DFT results

When Mo₂OBr₂Cl₄(0 0 1) (#2) is calculated with r2SCAN+rVV10, the surface energy is 0.13 J/m².
When Sr4GaTi2RuO12 (C2/m) is calculated with r2SCAN+U, the density is 5.63 g/cm³.
When CaMgRh2O5 (Pnma) is calculated with r²SCAN, the net magnetic moment is 0.00 μB per atom.
When Ga₇C (#12) is calculated with r²SCAN, the density is 5.72 g/cm³, the energy above competing phases is 38 meV/atom, the cohesive energy is 3.40 eV/atom and the states at Fermi level is 0.15 per eV per atom.
When Mg₂MnRuN₄ (#1) is calculated with r²SCAN, the density is 5.77 g/cm³, the energy above competing phases is 50 meV/atom and the cohesive energy is 4.58 eV/atom.
When FeRuO₄ (#18) is calculated with r²SCAN, the net magnetic moment is 0.00 μB per atom.
We ran r²SCAN on Fe₂ZnAl₃(1 1 0) (#98) and found that its surface energy is 1.67 J/m².
In experiments on CuGaO2 (R-3m), the band gap is 2.55 eV (powder, optical absorption). When delafossite CuGaO₂ is calculated with r²SCAN, the theoretical band gap is 1.30 eV.
Experiment gives ZnTe (phase not stated) a band gap of 2.25 eV (direct, mainly room-temperature values). We ran HSE06, with r2SCAN's spin-orbit correction on ZnTe (#181) and found that its theoretical band gap in the cell is 1.39 eV.
When NiVO(AsO₄) (#62) is calculated with r2SCAN+U, the density is 4.75 g/cm³ and the energy above competing phases is 50 meV/atom.
When Ho₃Mn₃Fe₈B₄ (#191) (double counting: fixed, kelvin: 600) is calculated with r2SCAN+DMFT at 600 K with a fixed double counting, paramagnetic (remark: 4f levels left out; 4f moments left out), the paramagnet's gap by DMFT is 0.0 eV and the paramagnet's largest lasting local moment along one axis by DMFT is 1.63 μB.
When BaNiAlSi₂ (#129) is calculated with r²SCAN, the density is 4.57 g/cm³, the energy above competing phases is 154 meV/atom, the cohesive energy is 4.32 eV/atom and the states at Fermi level is 0.30 per eV per atom.